crystal	space group	case	measured	functional	remark	result
HfB2O5	P21/c	-	a = 4.385, b = 6.906, c = 8.976 Å (X-ray diffraction, on the paper's own axes)	revTPSS	-	lattice constant a 4.388 Å; lattice constant b 6.923 Å; lattice constant c 8.993 Å; cell angle β 90.74 degrees
CdCl2-type CoCl2	R-3m	-	optical gap = 3.35 eV (single crystal, charge-transfer absorption edge)	HSE06	-	calculated band gap 4.2 eV
tetragonal BiOI	-	-	smallest direct gap = 1.94 eV (298 K, optical absorption)	r2SCAN0	-	calculated least direct gap 3.58 eV
Ni3V2O8	Cmce	-	band gap = 2.29 eV (Kagome staircase, single crystal, 300 K, optical absorption)	vdW-DF3-opt2	-	calculated least direct gap 0.88 eV
Co2Al5	No. 194	-	formation enthalpy = -70 kcal/mol, or -0.434 eV/atom (298 K)	r2SCAN	-	formation energy -0.4 eV per atom
hcp Dy	-	-	C33 = 78.71 GPa (hexagonal, single crystal, 298 K), C44 = 24.3 GPa (hcp, single crystal, 298 K), C66 = 26.4 GPa (hexagonal, single crystal, 4.2 K)	BEEF-vdW	-	elastic constant C33 86.7 GPa; elastic constant C44 25.3 GPa; elastic constant C66 25.2 GPa
AlTi4N3	P63/mmc	-	highest zone-centre phonon = 592 cm⁻¹ (300 K, Raman scattering)	PBE+D3	without LO-TO splitting	highest zone-center phonon frequency 625 cm⁻¹
half-Heusler ZrCoSb	-	-	-	rVV10	-	formation energy -0.7 eV per atom
Ba5(BO3)3F	No. 62	-	a = 7.608, b = 14.83, c = 10.287 Å (293 K, diffraction, on the paper's own axes)	HSE06	-	lattice constant a 7.671 Å; lattice constant b 14.912 Å; lattice constant c 10.282 Å
cubic elpasolite Cs2KMnF6	-	-	-	r2SCAN+rVV10	-	spin moment of Mn 3.25 μB
NaB3O5	No. 14	-	formation enthalpy = -2299.1 kJ/mol (monoclinic, 298 K)	r2SCAN	-	formation energy -2.6 eV per atom
Fe2P-type Pt2Ge	-	-	-	revPBE	-	formation energy -0.3 eV per atom
CsGeB3O7	No. 33	r2SCAN-optimized structure	band gap = 5.76 eV	B3LYP	-	calculated least direct gap 6.97 eV
spinel MnCr2S4	Fd-3m	-	ordered moment = 4.7 μB (powder, for Mn, 4.2 K, neutron diffraction), ordered moment = 3 μB (for Cr, at 4.2 K, by neutron diffraction)	PBE+D3	D3 may have made this false	spin moment of Mn 3.78 μB; spin moment of Cr 2.50 μB
Cs2AgF4	No. 64	-	saturation moment per atom = 0.1143 μB (K2NiF4-type layered perovskite, powder, 5 K, field-magnetization scan)	r2SCAN+D3	-	net magnetic moment 0.1 μB per atom
cotunnite-type PbBr2	No. 62	-	formation enthalpy = -277.4 kJ/mol (298 K)	HSEsol	-	formation energy -1.0 eV per atom
rock-salt EuS	No. 225	-	Debye temperature = 276 K (NaCl type, from elastic constants)	BEEF-vdW	-	longitudinal speed of sound 4.03 km/s; transverse speed of sound 2.49 km/s; Debye temperature 272 K
AgTe	No. 62	-	volume = 25.74 Å³/atom (diffraction)	revPBE+D3	-	volume 24 Å³ per atom
BaAg2SnS4	No. 23	-	a = 6.854, b = 7.127, c = 8.117 Å (diffraction, on the paper's own axes)	LAK	-	lattice constant a 7.007 Å; lattice constant b 7.341 Å; lattice constant c 8.315 Å
CsCl-type HfRu	-	-	a = 3.225 Å (diffraction)	r2SCAN+rVV10	-	lattice constant a 3.220 Å
Heusler Rh2MnGe	No. 225	-	saturation moment per atom = 1.07 μB (L2_1)	HSE06+D3	-	net magnetic moment 1.3 μB per atom
CaFe2O4-type SrIn2O4	-	-	volume = 13.10 Å³/atom (diffraction)	PBE	-	volume 14 Å³ per atom
KYbSiS4	No. 4	-	-	revPBE	-	spin moment of Yb 0.55 μB
double perovskite Ba2ZnWO6	-	-	a = 8.118 Å (powder XRD)	r2SCAN	-	lattice constant a 8.129 Å
Tb3Fe5O12	Ia-3d	-	saturation moment per atom = 0.91 μB (garnet, saturation moment at 0 K)	rev-vdW-DF2	4f moments left out	net magnetic moment 0.2 μB per atom
CrB	No. 63	-	-	optB86b-vdW	-	spin moment of Cr 0.00 μB
galenobismutite (PbBi2S4)	-	-	-	HSE06	it relaxed far from the starting structure	elastic constant C33 76.0 GPa; elastic constant C44 29.0 GPa; elastic constant C66 10.1 GPa
MnPSe3	No. 148	-	-	r2SCAN0	in its own antiferromagnetic order	net magnetic moment 0.0 μB per atom
K3Nb2AsSe11	No. 9	-	-	SCAN	-	formation energy -0.8 eV per atom
α-InCl	No. 198	-	a = 12.368 Å (cubic)	PBEsol	-	lattice constant a 12.057 Å
cubic CoSe2	Pa-3	-	volume = 16.76 Å³/atom (diffraction)	LAK	-	volume 20 Å³ per atom
(NH4)6Sb4(SO4)3F12	No. 143	-	-	r2SCAN0	-	volume 10 Å³ per atom